rVV10 predicts that HfTaSe2Te2 (space group P-3m1) has a V/N of 26.9 Å^3/atom.
PET-OMat-S (machine-learned potential) gives ordered Si₀.₅Ge₀.₅ (space group P6̄m2, hexagonal) (P = 3 GPa) a V/N of 21.1 Å^3/atom.
Stillinger-Weber (force field) predicts that ordered Cd₀.₂₅Hg₀.₂₅Zn₀.₅Se (space group P4̄2m, tetragonal) has a V/N of 25.2 Å^3/atom.
DFT (PBEsol) gives HfNiSn (space group P63/mmc) a V/N of 17.1 Å^3/atom. Experimentally, HfNiSn (F-43m) has a volume of 18.76 Å³/atom (diffraction).
PET-MAD-S 1.6+D3(BJ) (machine-learned potential) predicts that AgCuGa2Te2S2 (space group C2) has a V/N of 23.6 Å^3/atom.
HISS predicts that TaNiCu2 (space group P4mm) has a V/N of 13.0 Å^3/atom.
hybrid DFT (HSE06) gives tetragonal hafnium dioxide a V/N of 11.1 Å^3/atom. Experimentally, HfO2 (P21/c) has a volume of 11.53 Å³/atom (diffraction).
hybrid DFT (HSE06) predicts that ordered Zn₂Sn₀.₂₅Ge₀.₇₅O₄ (space group Cm, monoclinic) has a V/N of 10.9 Å^3/atom.
rMS-RPBEl gives ordered Ga₀.₅Al₁.₅NAs (space group P3m1, trigonal) a V/N of 16.7 Å^3/atom.
r²SCAN+rVV10 predicts that 1T-manganese diselenide (space group P3̄m1, trigonal) has a V/N of 20.9 Å^3/atom. Experiment gives MnSe2 (Pa-3) a volume of 22.02 Å³/atom (diffraction).
WC gives ordered Sr₁.₅Ca₀.₅Cu (space group P4/mmm, tetragonal) a V/N of 31.4 Å^3/atom.
MS2 predicts that Pt₂Al (space group Fm3̄m, cubic) has a V/N of 15.9 Å^3/atom.